| crystal | symmetry | method | remark | result | experiment |
|---|---|---|---|---|---|
| CaRhNi | Imma, #74 | PET-OMat-S (machine-learned potential) | - | Voigt–Reuss–Hill shear modulus 49.59 GPa; Hill Young's modulus E_H 128.6 GPa; polycrystalline Poisson's ratio ν (Hill average) 0.297; polycrystalline longitudinal sound velocity 5.060 km s⁻¹; transverse sound velocity v_t of the polycrystalline aggregate 2.719 km s⁻¹; elastic Debye temperature θ_D 354.0 K | - |
| GaAl5P3Bi3 | Pmm2, #25 | mTASK | - | electron effective mass m* 0.34 m_e | - |
| orthorhombic CaZrO3 | Pnma | r2SCAN+D3(BJ)-ATM | - | formation energy -3.64 eV atom⁻¹ | formation enthalpy -1776 kJ/mol (powder, 298.15 K, hydrofluoric acid solution calorimetry) |
| TiNbCu6 | P4/mmm, #123 | SevenNet-0 (machine-learned potential) | without LO-TO splitting | highest optical phonon frequency at Γ 215 1/cm | - |